With RPBE, we obtain for Ti$_3$NbGe$_4$ (Pmmm, No. 47) (remark: doubtful: it includes the strain energy of another functional's geometry) a formation energy of -0.35 eV per atom.
With PBEsol+D3(BJ), we obtain for a free-standing 2D crystal of Bi$_3$SbSe$_6$ a formation energy of -0.23 eV per atom.
With DFT (PBEsol), we obtain for Sn$_2$Ba$_3$As$_4$ (P2$_1$/c, No. 14) a hole mass (harmonic mean over directions) of 1.070 m_e.
In experiments on Ni (Fm-3m), the ordered moment is 0.6 μB (for Ni, reduced to saturation at 0 K) and the plasma energy is 4.9 eV. In experiments on Ni (Fm-3m), the product of resistivity and mean free path is 18.3 10⁻¹⁶ Ω m² (film, 295 K, by Fuchs' model, Fuchs-Sondheimer fit of resistivity against thickness). With LDA (VWN), we obtain for fcc nickel a density of states within about 0.2 eV of the Fermi level of 1.698 states/eV per atom, a mean Fermi velocity of 2.814 10⁵ m/s, a spin polarisation near the Fermi level of -78.83 %, a largest spin moment on one atom of 0.603 μB, a Drude plasma energy (mean over directions) of 7.184 eV and a resistivity times mean free path, ρλ (mean over directions) of 3.837 10⁻¹⁶ Ω m².
Calculations on Al$_2$PtCo (Pmc2$_1$, No. 26) with DFT (PBEsol) yield a volume of 13.5 Å³ per atom.
With DFT-LDA, we obtain for Zn$_2$CdTe$_3$ (P3m1, No. 156) a shear modulus (Hill average) of 21.40 GPa, a Young's modulus (Hill average) of 56.31 GPa, an elastic constant C11 of 82.72 GPa, an elastic constant C12 of 35.43 GPa and an elastic constant C13 of 32.29 GPa.
With DFT-LDA, we obtain for CdCaF$_4$ (R$\bar{3}$m, No. 166) a volume of 12.4 Å³ per atom.
Calculations on ordered Hf$_{0.25}$Ti$_{0.75}$O$_2$ (Cm, No. 8) (under biaxial strain of -0.75% in the (001) plane) with PET-OMAD-S (machine-learned potential) yield a volume of 12.3 Å³ per atom.
With r2SCAN meta-GGA, we obtain for BiTa$_3$N$_4$O$_4$ (Cm, No. 8) an electron effective mass of 1.76 electron masses.
Calculations on MgZnNBr (R3m) with HSE06@PBE yield a calculated smallest direct gap of 2.495 eV.
With DFT (PBEsol), we obtain for Be$_4$MgSSe$_4$ (Imm2, No. 44) a volume of 17.9 Å³ per atom.
Calculations on Cu$_3$AsSe$_4$ (I$\bar{4}$2m, No. 121) (under biaxial strain of +2% in the (001) plane) with DFT-LDA yield a density of states within about 0.2 eV of the Fermi level of 0.328 states/eV per atom, an energy relative to the unstrained cell of 3.767 meV/atom and a mean in-plane stress, positive in tension of 1.471 GPa.
With RPBE, we obtain for CsRbCl2 (P4/mmm) (+1% biaxial strain in the (001) plane) (remark: doubtful) a hole mass (harmonic mean over directions) of 1.800 m_e.
With DFT-LDA, we obtain for PbCdSi (P6$_3$/mmc, No. 194) (remark: doubtful) a density of states within about 0.2 eV of the Fermi level of 0.482 states/eV per atom.
Calculations on YbBaPBr (R3m, No. 160) (-2.4% axial strain in the [0001] direction) with PET-OMat-S (machine-learned potential) (remark: doubtful: it relaxed to a cell whose proportions differ from the given one's by over 8%) yield an energy relative to the unstrained cell of 1.450 meV/atom and a uniaxial stress, positive in tension of -0.703 GPa.
With DFT (PBE), we obtain for VMg$_7$ (I4/mmm, No. 139) (under biaxial strain of +1.2% in the (110) plane) a lattice constant a of 6.270 Å, a lattice constant c of 8.818 Å, a density of 2.118 g/cm³, a mean distance to the nearest neighbour of 3.105 Å, a shortest distance from Mg to its first shell of neighbours of 3.105 Å and a longest distance from Mg to its first shell of neighbours of 3.148 Å.
Calculations on AgHgIn6 (P-6m2) (-1.5% biaxial strain in the (0001) plane) with DFT (PBEsol) yield a calculated band gap of 0.00 eV.
Experimentally, Ag3PS4 (Pmn21) has a volume of 21.32 Å³/atom (diffraction). With DFT (PBEsol), we obtain for silver tetrathiophosphate (Pmn2$_1$, No. 31) a volume of 20.6 Å³ per atom.
With DFT (PBEsol), we obtain for PdCuAgSb (F$\bar{4}$3m, No. 216) (in the unit cell of AgCuPdAl) a lowest optical phonon at the zone centre (negative if imaginary) of 160.9 cm⁻¹.
With EAM (force field), we obtain for NiPd (Pmmn, No. 59) a volume of 13.1 Å³ per atom.
Calculations on a free-standing 2D crystal of bismuth trichloride with r2SCAN meta-GGA yield an ionization energy of 8.03 eV.
With PW91, we obtain for cubic strontium fluoride a calculated band gap of 6.82 eV.
Calculations on ScAl3O6 (R3) (+1.2% uniaxial strain along [0001]) with rigid-ion Morse (force field) yield a volume of 9.3 Å³ per atom.
Experiment gives MgCl2 (R-3m) a band gap of 9.2 eV. Calculations on MgCl2 (Fm-3m) with GW (G₀W₀@PBE) yield a calculated smallest direct gap of 5.997 eV.
Calculations on TiSi$_3$O$_8$ (C2, No. 5) with MACE-MPA-0+D3(BJ) (machine-learned potential) yield a formation energy of -2.98 eV per atom.
As measured, CsSnI3 (Pnma) has a volume of 43.59 Å³/atom (300 K, diffraction). With PET-OMat-S (machine-learned potential), we obtain for β-cesium tin triiodide a volume of 48.9 Å³ per atom.
With PBE+U, we obtain for VLi$_5$O$_4$ (Pmn2$_1$, No. 31) a volume of 9.6 Å³ per atom.
Calculations on CuAu-ordered GaAlAs2 (P-4m2) (+2% uniaxial strain along [001]) with r2SCAN meta-GGA yield a volume of 23.1 Å³ per atom.
With DFT (PBE), we obtain for ordered PbS$_{0.6}$Te$_{0.4}$ (R$\bar{3}$m, No. 166) (under biaxial strain of +1.6% in the (0001) plane) a hole mass (harmonic mean over directions) of 0.144 m_e, an energy relative to the unstrained cell of 3.354 meV/atom and a mean in-plane stress, positive in tension of 1.102 GPa.
Calculations on BiSr$_3$NaO$_6$ (R$\bar{3}$c, No. 167) (-1.2% axial strain in the [1$\bar{1}$00] direction) with MACE-MPA-0 (machine-learned potential) yield a volume of 15.8 Å³ per atom.
Calculations on NaKH$_2$O$_2$ (Pm, No. 6) with DFT (PBEsol) yield a formation energy of -1.33 eV per atom.
With MACE-MPA-0 (machine-learned potential), we obtain for MoTiSr$_2$O$_6$ (I4/m, No. 87) (under biaxial strain of -1% in the (110) plane) a volume of 12.7 Å³ per atom.